Computed values

According to PBE, face-centered cubic Ti has a DOS near E_F (about ±0.2 eV) of 1.640 states/eV per atom and an average v_F of 3.557 10⁵ m/s.
According to PBE, the (0 0 1) rock salt ZrN surface (11.5 Å thick film) has a γ_surf of 1.38 J/m2.
According to PBEsol, sodium titanium tin oxide (Na₄TiSnO₆) (C2) has a volumetric mass density of 4.235 g/cm3, a mean nearest-neighbour (NN) spacing of 2.103 angstrom, an a-axis length of 5.440 angstrom, a unit-cell parameter b of 9.431 angstrom, a cell length c of 11.00 angstrom and a conventional-cell β of 99.77 degrees.
At the rVV10 level, a sheet of tetragonal SnO (2-layer-thick film) shows an IP of 4.72 eV. When SnO (P4/nmm) is measured, the ionisation energy is 4.65 eV (film, p-type, measured in air, photoelectron spectroscopy in air).
At the r2SCAN level, boron carbide (B₁₃C₂) shows an a-axis length of 5.648 angstrom and a cell length c of 12.09 angstrom. In experiments on it, a = 5.67, c = 12.19 Å.
According to r2SCAN, a sheet of lead iodide (PbI₂) has an in-plane ⟨Y_2D⟩ of 14.63 N/m.
According to GFN1-xTB (tight binding), Sn₃Si₄Ge₇ (R3m) has an incompressibility of 67 GPa.
At the LDA level, MoSeTe (P6₃mc) shows a directional harmonic mean hole mass ⟨1/m_h*⟩⁻¹ of 1.091 m_e.
At the PBEsol level, a (1 1 0)-oriented surface of Fe-Ni compound FeNi₂ (Pmmm) (8.1 Å thick film) shows a theoretical energy gap of 0.00 eV.
At the PET-MAD-S 1.6 (machine-learned potential) level, Ge3Sn3N8 (C2) shows a mean atomic volume of 13.1 A^3/atom.
According to PET-OMAD-S (machine-learned potential), InAlSb2 (R3m) has a mean atomic volume of 31.8 A^3/atom.
At the LDA level, a sheet of TaNbS₂Se₂ (C2/m) (1 layer thick) shows a vacuum work function of 5.24 eV.
At the PBEsol level, L12 ScPd3 (Pm-3m) (remark: doubtful) shows a DOS near E_F (about ±0.4 eV) of 0.534 states/eV per atom.
At the SCC-DFTB (tight binding) level, the (1 1 1) fcc Ag surface (16.4 Å thick film) shows a theoretical energy gap of 0.00 eV. As measured, bulk Ag (Fm-3m) has a band gap of 0 eV (a metal, no gap).
According to PBE, the (111) surface of Ta (Im-3m) (10.5 Å film) has a mean nearest-neighbour (NN) spacing of 2.748 angstrom, an extent of the slab's atomic coordinates along the surface normal of 8.969 angstrom and a shortest interatomic distance of 2.634 angstrom.
At the PBE level, the (101) surface of BaMn2P2 (I4/mmm) (3.6 Å film) shows a net magnetic moment μ of 1.24 μ_B/atom.
According to PBE, the Ru-Co-Al compound RuCoAl₄ (R3̄m) has an a-axis length of 4.074 angstrom and a cell length c of 19.98 angstrom.
At the PBE+D3(BJ) level, Hf₃ZrS₅Se₃ (Pm) shows a formation enthalpy of -1.56 eV/atom.
According to SevenNet-0+D3(BJ) (machine-learned potential), a neutral aluminum-site vacancy in indium aluminum phosphide (In₃Al₂P₅) (Imm2) (30-atom supercell, referenced to the pure elements) has a defect formation enthalpy ΔH_f of 3.46 eV.
According to SevenNet-0 (machine-learned potential), the Fe-Mn-Pt-Ni compound Fe₃MnPtNi (P4mm) has a formation enthalpy of -0.04 eV/atom.
According to CHGNet 0.3.0 (machine-learned potential), the (11-20) surface of L11 CoPt (R-3m) (6.7 Å film) has a γ_surf of 1.36 J/m2.
At the PBEsol+D3 level, a sheet of indium sulfide (InS) (P6₃/mmc) (2-layer-thick film) shows an IP of 6.11 eV.
According to PBE0@PBE, a (112̄0)-oriented surface of aluminum gallium arsenide (Al₂GaAs₃) (P3m1) (6.0 Å thick film) has an electron affinity (EA) of 4.48 eV.
At the LDA level, a neutral selenium-on-tungsten antisite (next to 6 Se) in W₂SSe₃ (P3m1) (24 atoms/cell) (remark: doubtful) shows a net spin magnetic moment per cell of 0.125 Bohr magnetons and a largest on-site spin moment of 0.023 Bohr magnetons.